Computed values

DFT-r2SCAN predicts that ordered W0.8Mo0.2C in Cm (-2% axial strain in the [010] direction) has an a of 7.626 Å, a unit cell dimension b of 2.858 Å, a cell length c of 9.927 Å, a ρ of 14.34 g cm⁻³, a mean nearest-neighbour distance of 2.189 Å and a shortest W–X distance (X in the first shell) of 2.187 Å.

DFT-r2SCAN predicts that Sc2YInO6 in R3 (+0.5% biaxial strain in the (0001) plane) has an a of 5.525 Å, a cell length c of 14.42 Å, a ρ of 5.091 g cm⁻³, a mean nearest-neighbour distance of 2.100 Å, a shortest Sc–X distance (X in the first shell) of 2.068 Å and a longest center-to-vertex distance in the Sc coordination polyhedron of 2.215 Å.

DFT-PBE gives HfZrNb2O8 in P2/m an a of 6.179 Å, a unit cell dimension b of 3.568 Å, a cell length c of 6.193 Å, a ρ of 7.523 g cm⁻³, a mean nearest-neighbour distance of 2.173 Å and a lattice angle β of the conventional cell of 109.4 deg.

DFT-r2SCAN predicts that Mg6SeTe5 in Cmmm ((001) in-plane biaxial strain of +1.6%) has an a of 5.966 Å, a unit cell dimension b of 17.93 Å, a cell length c of 5.819 Å, a ρ of 4.604 g cm⁻³, a mean nearest-neighbour distance of 2.861 Å and a shortest Te–X distance (X in the first shell) of 2.909 Å.

DFT-PBEsol predicts that NiMn in P4/mmm (-0.75% axial strain in the [001] direction) has an a of 2.487 Å, a cell length c of 3.546 Å, a ρ of 8.607 g cm⁻³, a mean nearest-neighbour distance of 2.487 Å, a shortest Ni–X distance (X in the first shell) of 2.487 Å and a longest center-to-vertex distance in the Ni coordination polyhedron of 2.497 Å. As measured, unstrained NiMn (P4/mmm) has a = 2.61, c = 3.49 Å (diffraction).

DFT-PBE gives CdInAlO4 in R3m an a of 3.362 Å, a cell length c of 27.27 Å, a ρ of 5.940 g cm⁻³, a mean nearest-neighbour distance of 2.018 Å, a shortest Cd–X distance (X in the first shell) of 2.179 Å and a longest center-to-vertex distance in the Cd coordination polyhedron of 2.190 Å.

PBE+D3(BJ) gives NaSb2NbO6 in P4mm (at a pressure of 1 GPa) an a of 3.841 Å, a cell length c of 9.648 Å, a ρ of 5.312 g cm⁻³, a mean nearest-neighbour distance of 2.071 Å, a longest center-to-vertex distance in the Sb coordination polyhedron of 2.245 Å and a (V − V_0)/V_0 of -1.249 %.

DFT-r2SCAN gives PtCu in P3m1 ((0001) in-plane biaxial strain of +2.25%) an a of 2.767 Å, a cell length c of 12.66 Å, a ρ of 15.34 g cm⁻³, a mean nearest-neighbour distance of 2.579 Å, a shortest Pt–X distance (X in the first shell) of 2.619 Å and a longest center-to-vertex distance in the Pt coordination polyhedron of 2.877 Å. In the lab, unstrained PtCu (hongshiite, R-3m) shows a density of 15.75 g/cm³.

DFT-PBEsol gives Co3Ni3P2As4 in Cm ((010) in-plane biaxial strain of -0.8%) an a of 18.20 Å, a unit cell dimension b of 3.415 Å, a cell length c of 4.935 Å, a ρ of 7.735 g cm⁻³, a mean nearest-neighbour distance of 2.235 Å and a shortest As–X distance (X in the first shell) of 2.249 Å.

DFT-PBE gives La3Ni4Si4 in Immm an a of 4.119 Å, a unit cell dimension b of 4.184 Å and a cell length c of 23.62 Å. Experiment gives it a = 4.13, b = 4.176, c = 23.578 Å (X-ray diffraction, on the paper's own axes).

DFT-PBE gives Ag5CuGaSn in Pmm2 (+0.75% uniaxial strain along [100]) an a of 4.713 Å, a unit cell dimension b of 5.936 Å, a cell length c of 5.078 Å, a ρ of 9.251 g cm⁻³, a mean nearest-neighbour distance of 2.846 Å and a shortest Ga–X distance (X in the first shell) of 2.828 Å.

DFT-PBE predicts that ordered GeS0.75Se1.25 in C2 ((001) in-plane biaxial strain of -1%) has an a of 11.14 Å, a unit cell dimension b of 5.882 Å, a cell length c of 11.13 Å, a ρ of 3.919 g cm⁻³, a mean nearest-neighbour distance of 2.315 Å and a shortest Ge–X distance (X in the first shell) of 2.259 Å.

DFT-PBE gives Fe2PtPd in P4/mmm an a of 2.719 Å, a cell length c of 7.529 Å, a ρ of 12.33 g cm⁻³ and a mean nearest-neighbour distance of 2.690 Å.

DFT-PBEsol gives CaCd2P2 in P-3m1 (at 6 GPa) an a of 4.160 Å, a cell length c of 6.684 Å, a ρ of 5.419 g cm⁻³, a mean nearest-neighbour distance of 2.613 Å, a shortest Cd–X distance (X in the first shell) of 2.552 Å and a longest center-to-vertex distance in the Cd coordination polyhedron of 3.034 Å. Experimentally, CaCd2P2 (CaAl2Si2 type, P-3m1) at ambient pressure has a density of 4.87 g/cm³ (X-ray density, X-ray diffraction). Experimentally, CaCd2P2 (P-3m1) at ambient pressure has a = 4.277, c = 7.031 Å (diffraction).

DFT-PBEsol predicts that a free-standing 2D crystal of ordered Hf0.8Ti0.2Se2 has an a of 3.667 Å, a unit cell dimension b of 31.72 Å, a mean nearest-neighbour distance of 2.616 Å and a thickness t measured between outermost atomic centres of 3.203 Å.

DFT-PBE predicts that BaMg2Bi2 in P-3m1 has an a of 4.919 Å, a cell length c of 8.328 Å, a ρ of 5.746 g cm⁻³, a mean nearest-neighbour distance of 3.104 Å, a shortest Ba–X distance (X in the first shell) of 3.594 Å and a longest center-to-vertex distance in the Ba coordination polyhedron of 3.594 Å. Measurements on it find a = 4.86, c = 8.22 Å (Al2CaSi2 type, X-ray diffraction) and a density of 5.95 g/cm³ (Al2CaSi2 type, X-ray density).